DFT results

Zn and Ti co-doped wurtzite GaN (25% and 25% of cation sites, respectively), no applied stress, one SQS realization with cell contents Ga24Zn12Ti12N48 by r²SCAN+rVV10 (remark: not checked against measurements) → a-axis lattice constant 3.224 angstrom, c-axis length 5.184 angstrom
wz-AlN:Y (8.33 at.% of cations) with Y in unbroken [0001] columns, Al44Y4N48 periodic cell, no epitaxial constraint, relaxed lattice by GGA-PBEsol (remark: not checked against measurements) → a-axis lattice constant 3.170 angstrom, c-axis length 5.032 angstrom
polar o-Hf0.75Zr0.25O2 with 6.25% of the cations replaced by Sc and 1.56% of the O sites left vacant as compensation, no applied stress, one SQS realization with cell contents Hf23Zr7Sc2O63 by HSE06 hybrid DFT (remark: not checked against measurements) → a-axis lattice constant 5.242 angstrom, b-axis lattice constant 5.040 angstrom, c-axis length 5.077 angstrom
layered hexagonal AlN co-doped with 16.7 cat% Mg and 16.7 cat% Hf, held flat, no applied stress, one SQS realization with cell contents Al32Mg8Hf8N48 by DFT-LDA (remark: not checked against measurements) → a-axis lattice constant 3.395 angstrom, c-axis length 4.235 angstrom
hcp Cd by r2SCAN meta-GGA → cell parameter a 2.963 angstrom, unit cell dimension c 5.805 angstrom [measured: a = 2.98, c = 5.62 Å (hcp, 298 K)]
layered hexagonal Al0.75Sc0.25N co-doped with 2.08 cat% Ca and 2.08 cat% Zr, held flat, no applied stress, one SQS realization with cell contents Al34Sc12ZrCaN48 by GGA-PBEsol (remark: not checked against measurements) → a-axis lattice constant 3.423 angstrom, c-axis length 4.277 angstrom
polar o-Hf0.5Zr0.5O2 with 6.25% of the cations replaced by Sc and 1.56% of the O sites left vacant as compensation, (001) film, -2% biaxial strain, one Hf15Zr15Sc2O63 SQS by r2SCAN meta-GGA (remark: not checked against measurements) → a-axis lattice constant 5.152 angstrom, b-axis lattice constant 4.950 angstrom, c-axis length 5.154 angstrom
perovskite phase of LaLuO3, (001) epitaxial film at a biaxial misfit strain of -3%, P21/m phase, pseudocubic axes chosen so that a ≤ b by r²SCAN+rVV10 (remark: not checked against measurements) → a-axis lattice constant 4.026 angstrom, b-axis length 4.026 angstrom, cell length c 4.266 angstrom, cell volume per formula unit 69.11 Å³, mean angle subtended at a shared anion by adjacent octahedral cations 142.8 degrees, maximum lattice angle deviation from 90° 1.6 degrees
cadmium-doped zinc blende ZnO, 16.7 at.% on the cation sublattice, no applied stress, one SQS realization with cell contents Zn40Cd8O48 by GGA-PBEsol (remark: not checked against measurements) → a-axis lattice constant 4.627 angstrom
polar orthorhombic (Pca21) Hf0.5Zr0.5O2 with Y on 3.12% of the cation sites, Sc on 3.12% of the cation sites and compensating vacancies on 1.56% of the O sites, stress-free, one quasi-random Hf15Zr15YScO63 cell by r2SCAN meta-GGA (remark: not checked against measurements) → a-axis lattice constant 5.267 angstrom, b-axis lattice constant 5.061 angstrom, c-axis length 5.099 angstrom
layered hexagonal AlN co-doped with 8.33 cat% Zn and 8.33 cat% Si, held flat, 0% biaxial strain relative to the wurtzite phase's (0001) plane, one Al40Zn4Si4N48 SQS cell by r2SCAN meta-GGA (remark: not checked against measurements) → a-axis lattice constant 3.105 angstrom, c-axis length 4.486 angstrom
layered hexagonal Al0.67Sc0.33N co-doped with 4.17 cat% Ca and 4.17 cat% Si, held flat, no applied stress, one SQS realization with cell contents Al28Sc16Si2Ca2N48 by r²SCAN+rVV10 (remark: not checked against measurements) → a-axis lattice constant 3.463 angstrom, c-axis length 4.280 angstrom
Heusler Ni2ScAl by r2SCAN meta-GGA → cell parameter a 6.008 angstrom [measured: a = 5.99 Å (MnCu2Al type)]
ZrSi2-type HfSi2 by RPBE → cell parameter a 3.7049 angstrom, cell length b 14.7201 angstrom, unit cell dimension c 3.6765 angstrom [measured: a = 3.677, b = 14.55, c = 3.649 Å (X-ray diffraction, on the paper's own axes)]
rs-AlN with 8.33 cation% Mg and 8.33 cation% Ti, no applied stress, one SQS realization with cell contents Al40Mg4Ti4N48 by r2SCAN meta-GGA (remark: not checked against measurements) → a-axis lattice constant 4.082 angstrom
lanthanum-doped zinc blende Al0.67Sc0.33N, 16.7 at.% on the cation sublattice, no applied stress, one SQS realization with cell contents Al24Sc16La8N48 by GGA-PBEsol (remark: not checked against measurements) → a-axis lattice constant 4.707 angstrom
GaN in the layered hexagonal phase, with the layers constrained to be flat, wz (0001) in-plane lattice, ε_∥ = -2% by r2SCAN meta-GGA (remark: not checked against measurements) → a-axis lattice constant 3.120 angstrom, c-axis length 5.403 angstrom
polar o-Hf0.5Zr0.5O2 with 3.12% of the cations replaced by Ca and 1.56% of the O sites left vacant as compensation, (001) film, -1% biaxial strain, one Zr16Hf15CaO63 SQS by GGA-PBEsol (remark: not checked against measurements) → a-axis lattice constant 5.192 angstrom, b-axis lattice constant 4.988 angstrom, c-axis length 5.111 angstrom
wurtzite AlN alloyed with B at 8.33% of cation sites, where B-containing and B-free basal cation planes alternate, Al44B4N48 periodic cell, no epitaxial constraint, relaxed lattice by DFT-LDA (remark: not checked against measurements) → a-axis lattice constant 3.047 angstrom, c-axis length 4.874 angstrom
polar Pca2₁ orthorhombic Hf0.5Zr0.5O2, (011) film, +3% biaxial strain, one Hf16Zr16O64 SQS by DFT-LDA (remark: not checked against measurements) → a-axis lattice constant 5.354 angstrom, b-axis lattice constant 5.004 angstrom, c-axis length 5.041 angstrom
polar orthorhombic (Pca2_1) Hf0.5Zr0.5O2, Al on 6.25% of cation sites, compensating O vacancies on 1.56% of O sites, uncompensated O vacancies on 1.56% of O sites, no applied stress, one SQS realization with cell contents Hf15Zr15Al2O62 by DFT-LDA (remark: not checked against measurements) → a-axis lattice constant 5.172 angstrom, b-axis lattice constant 4.971 angstrom, c-axis length 4.991 angstrom
Li and P co-doped wurtzite GaN (4.17% and 4.17% of cation sites, respectively), no applied stress, one SQS realization with cell contents Ga44Li2P2N48 by DFT-LDA (remark: not checked against measurements) → a-axis lattice constant 3.141 angstrom, c-axis length 5.123 angstrom
C49 TiSi2, a < c < b by r2SCAN meta-GGA → cell parameter a 3.527 angstrom, cell length b 13.514 angstrom, unit cell dimension c 3.565 angstrom [measured: TiSi2 (Cmcm): a = 3.55, b = 13.49, c = 3.55 Å (film, X-ray diffraction, on the paper's own axes)]
rs-AlN with 4.17 cation% Li and 8.33 cation% Ti, no applied stress, one SQS realization with cell contents Al42Ti4Li2N48 by r2SCAN meta-GGA (remark: not checked against measurements) → a-axis lattice constant 4.067 angstrom
wurtzite GaN with Zn on 16.7% of the cation sites and Ti on 16.7% of the cation sites, (0001) film at -2% biaxial strain, one quasi-random Ga32Zn8Ti8N48 cell by r2SCAN meta-GGA (remark: not checked against measurements) → a-axis lattice constant 3.152 angstrom, c-axis length 5.265 angstrom
layered hexagonal (held flat) Al0.67Sc0.33N with compensating vacancies on 2.08% of the cation sites and compensating vacancies on 2.08% of the N sites, stress-free, one quasi-random Al31Sc16N47 cell by r²SCAN+rVV10 → a-axis lattice constant 3.432 angstrom, c-axis length 4.293 angstrom
wurtzite AlN with Y on 41.7% of the cation sites, stress-free, one quasi-random Al28Y20N48 cell by r2SCAN meta-GGA (remark: not checked against measurements) → a-axis lattice constant 3.419 angstrom, c-axis length 5.220 angstrom
Ge-substituted Pca2₁ ZrO2, 6.25% of cation sites, (111) film, +1% biaxial strain, one Zr30Ge2O64 SQS by GGA-PBEsol (remark: not checked against measurements) → a-axis lattice constant 5.311 angstrom, b-axis lattice constant 5.041 angstrom, c-axis length 5.064 angstrom
L12 Pd3Sn by GGA-PBEsol → cell parameter a 3.974 angstrom [measured: a = 3.974 Å (polycrystal, powder XRD)]
O-doped wurtzite Al0.75Sc0.25N with O on 6.25% of anion sites and charge-compensating vacancies on 2.08% of cation sites, (0001) film, +3% biaxial strain, one Al35Sc12N45O3 SQS by GGA-PBEsol (remark: not checked against measurements) → a-axis lattice constant 3.325 angstrom, c-axis length 4.814 angstrom
KCu2Se2 (space group I4/mmm, tetragonal) by r2SCAN meta-GGA → cell parameter a 3.924 angstrom, unit cell dimension c 13.902 angstrom
perovskite SrTiO3:Ca (4 Ca_Sr per 8 f.u.), one SQS supercell at zero stress, Pmm2 symmetry, a_pc ≤ b_pc ≤ c_pc by DFT-LDA (remark: not checked against measurements) → a-axis lattice constant 3.803 angstrom, b-axis length 3.806 angstrom, cell length c 3.859 angstrom, cell volume per formula unit 55.86 Å³